* Al$_5$GaN$_6$, film with its surfaces parallel to the (10$\bar{1}$0) planes, ~9 Å slab cut parallel to {11-20} of the hexagonal parent structure, with In occupying the outermost Al sites: HSE06 theoretical minimum direct band gap 2.202 eV
* ZnLiKS$_2$(100) surface (space group I$\bar{4}$m2), 7.8 Å thick: PBE0@PBE theoretical minimum direct band gap 4.475 eV
* rhombohedral Bi$_2$Se$_3$ (space group R$\bar{3}$m), 2D sheet, 1L: r2SCAN+D3(BJ) theoretical minimum direct band gap 1.575 eV; vs experiment: Bi2Se3 (tetradymite-type, 2 quintuple layers, R-3m): optical gap 0.8 eV (few layers, film, 2 layers, optical absorption)
* GaAl$_2$P$_2$As(11$\bar{2}$0) surface (space group P3m1), 5.9 Å thick: HSE06@PBE theoretical minimum direct band gap 1.128 eV
* Si$_2$CO$_2$ (space group I$\bar{4}$m2), 2D sheet, 1L: HSE06@PBE theoretical minimum direct band gap 4.063 eV
* Hg2SeTe (space group R3m), (11-20) surface, 4.6 Å film: HSE03 theoretical minimum direct band gap 1.720 eV
* GeSb$_2$Se$_2$Te$_2$ (space group R3m), 2D sheet, 1L: HSE06 theoretical minimum direct band gap 0.489 eV
* anatase HfO$_2$(100) surface, 8.0 Å thick: GLLB-SC theoretical minimum direct band gap 7.568 eV; vs experiment: bulk HfO2 (monoclinic, P21/c): smallest direct gap 5.61 eV (powder, 300 K, diffuse reflectance)
* wolframite-type NbInO$_4$(001) surface, 10.4 Å thick: PBE0@PBE theoretical minimum direct band gap 5.062 eV
* marcasite-type FeSe$_2$: LDA theoretical minimum direct band gap 0.889 eV
* ordered In$_{0.5}$Ga$_{0.5}$S (space group R3m): HSE06@PBE theoretical minimum direct band gap 1.831 eV
* AlInPAs(11$\bar{2}$0) surface (space group R3m), 12.2 Å thick: PBE+D3(BJ) theoretical minimum direct band gap 1.379 eV
* rutile SnO$_2$(001) surface (space group P4$_2$/mnm), 8.0 Å thick: PW91 theoretical minimum direct band gap 0.626 eV; vs experiment: bulk SnO2 (P42/mnm): band gap 3.54 eV
* AlIn$_2$P$_2$As(010) surface (space group Imm2), 12.4 Å thick: HSE06 theoretical minimum direct band gap 1.958 eV
* Al$_3$As$_2$Sb(11$\bar{2}$0) surface (space group P3m1), 6.3 Å thick: HSE06@PBE theoretical minimum direct band gap 0.779 eV
* Sr$_2$Li$_2$CTe(100) surface (space group Pmn2$_1$), 8.2 Å thick: PBEsol theoretical minimum direct band gap 0.294 eV